Calculated properties

| Compound | Space group | Case | Method | Remark | Result | experimental value |
|---|---|---|---|---|---|---|
| In2GaAlAs4 | I-4, no. 82 | - | HSE06 | - | mean atomic volume 25.5 Å³/atom | - |
| BaCa3O4 | Pm-3m | - | PBEsol+D3(BJ) | doubtful: it includes the strain energy of another functional's geometry | energy relative to the composition-weighted average of BaO and CaO in their Fm-3m forms 191.0 meV per atom | - |
| HfS2 | R-3m, no. 166 | - | GW (G₀W₀@r2SCAN) | - | theoretical direct band gap 3.366 eV | - |
| rhombohedral PbZrO3 | R3m, no. 160 | - | HSE12s | - | mean atomic volume 14.5 Å³/atom | PbZrO3 (Pbam): volume 14.25 Å³/atom (300 K, diffraction) |
| LaBiAl2O6 | Imm2 | -3% uniaxial strain along [100] | PBEsol | - | mean atomic volume 10.6 Å³/atom | - |
| rock salt SrSe | - | -3.6% (001) biaxial strain, out-of-plane dimension fixed | r²SCAN | - | theoretical band-gap energy 2.45 eV | unstrained SrSe (NaCl structure, Fm-3m): band gap 3.81 eV (2 K, indirect, X-Gamma) |
| BaZnSi | P63/mmc, no. 194 | - | PBEsol | - | density of electronic states g(E) within roughly 0.2 eV on either side of the Fermi level 0.341 states/eV per atom | - |
| HfSn4S3Se7 | P3m1, no. 156 | - | PET-OMat-S+D3(BJ) (machine-learned potential) | - | bulk modulus B 34 GPa | - |